First-principles data

hybrid DFT (HSE06) predicts that Ir1 Rh1 Sr2 Zn4 (Amm2) has a calculated bandgap of 0.00 eV. DFT (PBEsol) gives Au1 Cu4 Hf1 (F-43m) a calculated bandgap of 0.00 eV. GW (G0W0 from HSE06) predicts that Ga2 S7 Si2 (C2/m) has a calculated bandgap of 2.66 eV. HSE06+D3 predicts that Br4 Ge1 (I-42m) (at a pressure of 3 GPa) has a calculated bandgap of 3.94 eV. rVV10 predicts that C4H6O2S2 (P-1) (at a pressure of 3 GPa) has a calculated bandgap of 2.13 eV. DFT (r2SCAN) gives Co1 H6 Rb3 (Fm-3m) ((111) plane strained biaxially by +2.4%, remaining dimensions unchanged) a calculated bandgap of 2.42 eV. hybrid DFT (HSE06) predicts that orthorhombic KNbO3 has a calculated bandgap of 3.31 eV. HISS gives MnPd2Co3 (C2/m) a calculated bandgap of 0.00 eV. hybrid DFT (HSE06) gives Cd2 Pb2 Se5 Sn1 (P-1) (at a pressure of 3 GPa) a calculated bandgap of 0.76 eV. GW (G0W0 from r²SCAN) gives Se2 Sn1 Zn1 (P63mc) a calculated bandgap of 1.22 eV. HSEsol predicts that Sr2NiWO6 (I4/m) (+2% uniaxial strain along [001], other dimensions held) has a calculated bandgap of 3.83 eV. When unstrained Sr2NiWO6 (I4/m) is measured, the band gap is 3.3 eV (powder, UV-vis diffuse reflectance). DFT (LDA) gives Cu1 I4 In1 (C2/m) (at a pressure of 2 GPa) a calculated bandgap of 0.00 eV. GW (G0W0 from r²SCAN) predicts that ordered PbCd2Se1.5Te1.5 (Cm) (at a pressure of 4.5 GPa) has a calculated bandgap of 1.21 eV. DFT (r2SCAN) gives Hg3 Pb3 S2 Te4 (P3m1) a calculated bandgap of 0.00 eV. DD-r²SCANH gives orthorhombic CsPbBr3 (Pnma) (+1% uniaxial strain along [001]) a calculated bandgap of 4.69 eV. DFT (LDA) gives Al3 Ta1 Ti2 (Cmmm) a calculated bandgap of 0.00 eV. DFT (LDA) gives Si3 Sn4 (R3m) (+2% (0001) biaxial strain) a calculated bandgap of 0.00 eV. SCAN predicts that C40 TaSi2 (+1.5% (0001) biaxial strain) has a calculated bandgap of 0.00 eV. Measurements on unstrained TaSi2 (P6422) find a band gap of 0 eV (a metal, no gap). optPBE-vdW gives Co1 F4 Pb1 (C2/m) a calculated bandgap of 0.79 eV. DFT (PBEsol) gives Ge4 Pt1 S2 Te3 (Cm) a calculated bandgap of 0.00 eV. r²SCAN+SOC gives Po1 Zn1 (P63mc) ((0001) plane strained biaxially by +3%, remaining dimensions unchanged) (remark: doubtful: so small a gap may close between the k-points) a calculated bandgap of 0.02 eV. hybrid DFT (HSE06) gives ZrB2C (R-3m) a calculated bandgap of 0.00 eV. r²SCAN+rVV10 gives ScNi5 (P6/mmm) (+4.5% shear strain between [1-100] and [11-20]) a calculated bandgap of 0.00 eV. B3LYP gives corundum-type Mg4Ta2O9 (-0.75% (0001) biaxial strain) a calculated bandgap of 6.35 eV.